First-principles data

GW (G0W0 from PBE) run on Ga3PAs2 (P3m1) finished: calculated electronic band gap = 1.64 eV
MACE-MPA-0 (machine-learned potential) run on Al3P2As (P-3m1), +2% biaxial strain in the (0001) plane finished: strain energy = 6.497 meV per atom, half-trace of the in-plane stress tensor (compression negative) = 3.044 GPa
RPBE run on LaTaP2I2 (R-3m) (remark: doubtful) finished: mean density of states in a window of roughly ±0.2 eV centred on E_F = 0.181 states/eV per atom
rigid-ion Morse (force field) run on Sc2O3 (R-3c), -1% uniaxial strain along [1-100] (remark: without LO-TO splitting) finished: highest phonon wavenumber at q = 0 (without LO–TO splitting) = 760 cm⁻¹; vs lab value: unstrained Sc2O3 (Ia-3): highest zone-centre phonon 669 cm⁻¹ (powder, Raman)
MACE-MPA-0+D3(BJ) (machine-learned potential) run on rutile-type ZrO2 (P4_2/mnm), +0.5% biaxial strain in the (001) plane finished: strain energy = 0.636 meV per atom, half-trace of the in-plane stress tensor (compression negative) = 1.545 GPa
DFT (r2SCAN) run on In2ScTiO6 (I4/m) (remark: doubtful: it includes the strain energy of another functional's geometry) finished: E_f = -2.42 eV per atom
DFT-PBEsol run on Fe2PtNi (Pmmm), +2.4% uniaxial strain along [010] finished: mean atomic volume = 12.3 A^3/atom
DFT (r2SCAN) run on BaSc2TiO6 (R32) finished: electron band mass = 1.14 m_e